According to PBE+D3(BJ), a sheet of Sb₄SSeTe₄ (space group No. 6) (thickness of 2 layers) has a theoretical direct gap Eg,dir of 0.398 eV.

When LiTaO3 (R3c) is measured, the smallest direct gap is 4.9 eV (298 K). According to DFT-PBE, lithium tantalate (space group No. 63) has a theoretical direct gap Eg,dir of 3.682 eV.

Measurements on bulk NaNbO3 (Pbcm) find a smallest direct gap of 4.45 eV (295 K, spectroscopic ellipsometry). According to DFT (LDA), the rhombohedral sodium niobate (11-20) surface (space group No. 161) (film 8.1 angstroms in thickness) has a theoretical direct gap Eg,dir of 2.956 eV.

Measurements on BN (hexagonal (h-BN), P63/mmc) find a smallest direct gap of 6.4 eV (film, 300 K, photocurrent spectroscopy). According to DFT-PBE, a sheet of BN (space group P-6m2) (3 layers) has a theoretical direct gap Eg,dir of 4.518 eV.

In the lab, bulk TlTaS3 (chain structure of edge-sharing double octahedra, Pnma) shows a band gap of 0.78 eV (powder, optical measurement). At the DFT-r2SCAN level, the TlTaS₃ (010) surface (space group No. 62) (film 5.2 angstroms in thickness) shows a theoretical direct gap Eg,dir of 1.542 eV.

According to PBE0@PBE, Na₃Cl₂Br (space group No. 139) has a theoretical direct gap Eg,dir of 6.703 eV.

At the r2SCAN+D3(BJ) level, BiIr2NbS8 (space group Pmn21) shows a theoretical direct gap Eg,dir of 0.399 eV.

According to HSE06@PBE, a (10-10) film of silica (approximately 7 Å thick) has a theoretical direct gap Eg,dir of 4.029 eV.

According to DFT-HSE06, the rock-salt calcium telluride (110) surface (film 6.7 angstroms in thickness) has a theoretical direct gap Eg,dir of 1.673 eV.

As measured, bulk Si3N4 (Fd-3m) has a band gap of 4.85 eV (powder, soft X-ray emission and absorption). At the PBE0@PBE level, the (0001) surface of β-Si3N4 (space group P63/m) (4.4 Å film) shows a theoretical direct gap Eg,dir of 3.497 eV.

At the DFT (LDA) level, a sheet of WSeTe (space group No. 160) (layer count 1) shows a theoretical direct gap Eg,dir of 1.462 eV.

According to DFT (LDA), a sheet of molybdenum sulfide selenide (space group No. 12) (layer count 1) has a theoretical direct gap Eg,dir of 1.582 eV.

At the DFT-HSE06 level, AlBAs₂ (space group No. 160) shows a theoretical direct gap Eg,dir of 1.195 eV.

According to PBE+D3(BJ), a sheet of 1T-platinum diselenide (layer count 1) has a theoretical direct gap Eg,dir of 1.558 eV.

At the HSE06@PBE level, the InGa₂N₃ (010) surface (space group No. 8) (film 10.0 angstroms in thickness) shows a theoretical direct gap Eg,dir of 1.774 eV.

At the DFT-PBE level, a (100) film of PdPtS₂ (film thickness ca. 9 Å, Miller indices {101} in the underlying tetragonal lattice, O substitution at the outermost S positions) (remark: doubtful: the gap is so narrow that the bands may be crossed or inverted) shows a theoretical direct gap Eg,dir of 0.090 eV.